{"formula": "Mg3ZnO4", "sg": "Pm-3m", "xc": "r²SCAN", "atomic volume [A^3/atom]": 9.4}
{"formula": "PbSi4C2Ge3", "sg": "R3m, no. 160", "xc": "r²SCAN", "remark": "doubtful: it includes the strain energy of another functional's geometry", "ΔHf [eV per atom]": 0.36}
{"formula": "La4Y2O9", "sg": "C2/m, no. 12", "case": "(001) biaxial strain, ε = -0.8%", "xc": "PET-OMAD-S (machine-learned potential)", "remark": "doubtful: it relaxed to a cell whose proportions differ from the given one's by over 8%", "atomic volume [A^3/atom]": 15.2}
{"formula": "rock-salt scandium nitride", "case": "same cell size and shape as HfN", "xc": "GGA-PBE", "remark": "doubtful: the gap is so narrow that the bands may be crossed or inverted", "calculated minimum direct band gap [eV]": 0.960, "lab value": "unstrained ScN (rock-salt, Fm-3m): smallest direct gap 2.1 eV"}
{"formula": "ordered Ba0.5Ca0.5F2", "sg": "R-3m, no. 166", "case": "(0001) biaxial strain, ε = -1%", "xc": "GGA-PBE", "lattice parameter along the a axis [angstrom]": 4.169, "unit-cell parameter c [angstrom]": 41.04, "D_calc [g/cm³]": 4.088, "average nearest-neighbor distance ⟨dNN⟩ [angstrom]": 2.448, "minimum distance from F to its nearest neighbors [angstrom]": 2.292, "longest F bond length in the first coordination shell [angstrom]": 3.198}
{"formula": "Sb2S3 (antimony sulfide)", "sg": "R-3m, no. 166", "case": "(0001) biaxial strain, ε = +0.75%", "xc": "LDA", "lowest Γ-point phonon frequency excluding acoustic modes (imaginary reported as negative) [cm⁻¹]": 63.59}
{"formula": "HfZrCN", "sg": "Cm, no. 8", "case": "uniaxial strain ε = -1.6% along [100]", "xc": "vdW-DF-cx", "calculated energy band gap [eV]": 0.00}
{"formula": "InGaO3", "sg": "R3c, no. 161", "case": "(11-20) biaxial strain, ε = +0.8%", "xc": "LDA", "atomic volume [A^3/atom]": 11.0, "lab value": "unstrained InGaO3 (P63/mmc): volume 11.42 Å³/atom (diffraction)"}
{"formula": "Na2Ni2O3F2", "sg": "C2, no. 5", "xc": "PBE+U", "net spin moment [μB per atom]": 0.00}
{"formula": "ordered PbHf0.5Ti0.5O3", "sg": "P4/mmm, no. 123", "xc": "GGA-PBE", "ΔHf [eV per atom]": -2.36}
{"formula": "monoclinic Ba2BiTaO6", "case": "(100) biaxial strain, ε = -1%", "xc": "GGA-PBEsol", "calculated energy band gap [eV]": 2.36, "lab value": "Ba2BiTaO6 (R-3): band gap 3.2 eV (film, 40 nm, optical absorption)"}
{"formula": "HfZrSn2Se8", "case": "sheet, +2.4% uniaxial strain along a shortest lattice vector, other dimensions held", "xc": "HSE", "E_vac − E_CBM [eV]": 6.10}